At the r²SCAN+rVV10 level, KGeP in P6_3mc shows a V/N of 24.8 Å³ per atom.
At the r2SCAN level, the cobalt germanide Co6Ge in C2/m shows a V/N of 11.3 Å³ per atom.
According to PBE, tripotassium vanadate (K3VO4) in Pmn2_1 has a V/N of 20.9 Å³ per atom. As measured, K3VO4 (I-42m) has a volume of 17.82 Å³/atom (diffraction).
At the PBE level, Mg2In5Ga in P4/mmm shows a V/N of 24.5 Å³ per atom.
At the PBE level, intermetallic SrPtCd in Pnma shows a V/N of 24.9 Å³ per atom. When it is measured, the volume is 24.41 Å³/atom (298 K, diffraction).
At the r2SCAN level, the bismuth copper fluoride BiCuF6 in P2_1/c shows a V/N of 15.2 Å³ per atom.
At the r²SCANh level, Mg4N2Se in R-3m shows a V/N of 16.1 Å³ per atom.
At the r²SCAN+rVV10 level, silicon monofluoride (SiF) in R-3m shows a V/N of 18.5 Å³ per atom.
According to PBE, L12 TaIr3 in Pm-3m has a V/N of 15.1 Å³ per atom. As measured, TaIr3 (Pm-3m) has a volume of 14.67 Å³/atom (diffraction).
According to r2SCAN, Hg2CdO2(SeO4) in P-1 has a V/N of 15.6 Å³ per atom. Experiment gives it a volume of 15.30 Å³/atom (diffraction).
At the PBE level, the praseodymium iridium aluminum silicide PrIrAl4Si2 in P4/mmm shows a V/N of 18.4 Å³ per atom.
At the r2SCAN level, high-temperature hexagonal cesium trichlorocuprate(II) in P6_3/mmc shows a V/N of 26.7 Å³ per atom. When CsCuCl3 (P6122) is measured, the volume is 26.94 Å³/atom (diffraction).